Simulation summary

Within LDA, SnGeSe4 [P21/c] is found to have an energy of formation of -0.15 eV per atom.

Within GGA-PBEsol, ordered Mg0.5Zn0.5Bi2O6 [Pm, No. 6] (+1.6% equibiaxial strain in (001), other strain components zero) is found to have a calculated band gap of 0.17 eV.

Within GGA-PBE, C6Si5Sn [P3m1, No. 156] ((0001) in-plane biaxial strain of +1.2%) is found to have a hole mass (harmonic mean over directions) of 0.625 m_e, an energy relative to the unstrained cell of 4.827 meV/atom and a mean in-plane stress, positive in tension of 5.648 GPa.

lithium hexafluoroarsenate [R-3, No. 148] was studied in r²SCAN (remark: doubtful: the pseudopotential, basis or grid may have caused an error), where its density equals 3.617 g/cm³.

ordered W0.5Mo0.5N [Pmm2, No. 25] (under uniaxial strain of +0.75% in the [100] direction) was studied in LAK, where its density of states within about 0.2 eV of the Fermi level equals 0.519 states/eV per atom and its mean Fermi velocity equals 5.528 10⁵ m/s.

sodium manganese dioxide [P2/c, No. 13] ((010) in-plane biaxial strain of -1.6%) was studied in SevenNet-l3i5+D3(BJ) (machine-learned potential), where its volume equals 10.8 Å³ per atom. In experiments on unstrained NaMnO2 (C2/m), the volume is 10.70 Å³/atom (diffraction).

ordered In0.5Al0.5N [P3m1, No. 156] (+1% equibiaxial strain in (0001), other strain components zero) was studied in LAK, where its hole mass (harmonic mean over directions) equals 0.529 m_e, its energy relative to the unstrained cell equals 2.760 meV/atom and its mean in-plane stress, positive in tension equals 3.725 GPa.

Within HSE06@PBE, Al2BiLaO6 [P-3m1, No. 164] is found to have a calculated band gap of 3.28 eV.

Na2O4PtV [C2/m, No. 12] (using the Na2NiVO4 cell parameters) was studied in GGA-PBE, where its mean distance to the nearest neighbour equals 2.034 Å and its mean distance from the Pt site to its 6 nearest neighbours equals 2.207 Å.

Within optB88-vdW, AgBr6Rb2Sc [Fm-3m, No. 225] ((111) in-plane biaxial strain of +3%) is found to have a hole mass (harmonic mean over directions) of 0.701 m_e.

Within SevenNet-0 (machine-learned potential), CuO6Zn5 [P3m1, No. 156] is found to have an energy of formation of -1.29 eV per atom.

Within GGA-PBE, NiPdSi2 [Pmn2_1, No. 31] ((010) in-plane biaxial strain of -1%) is found to have a density of states at the Fermi level of 0.325 states/eV per atom, an energy relative to the unstrained cell of 2.303 meV/atom and a mean in-plane stress, positive in tension of -2.538 GPa.

CdO6Sc2Sn [P-3m1, No. 164] was studied in r2SCAN+D3(BJ), where its calculated smallest direct gap equals 0.849 eV.

ordered Hf0.25Ti0.75C [P-43m, No. 215] was studied in PET-OMAD-S (machine-learned potential), where its energy of formation equals -0.13 eV per atom.

magnesium plumbide [Fm-3m, No. 225] was studied in r²SCAN, where its volume equals 26.4 Å³ per atom. Experiment gives Mg2Pb (Fm-3m) a volume of 26.38 Å³/atom (293 K, diffraction).

Within PET-MAD-S 1.6 (machine-learned potential), ordered In0.4Ga0.6Sb [R3m, No. 160] (remark: without LO-TO splitting) is found to have a top optical phonon of 215 cm⁻¹.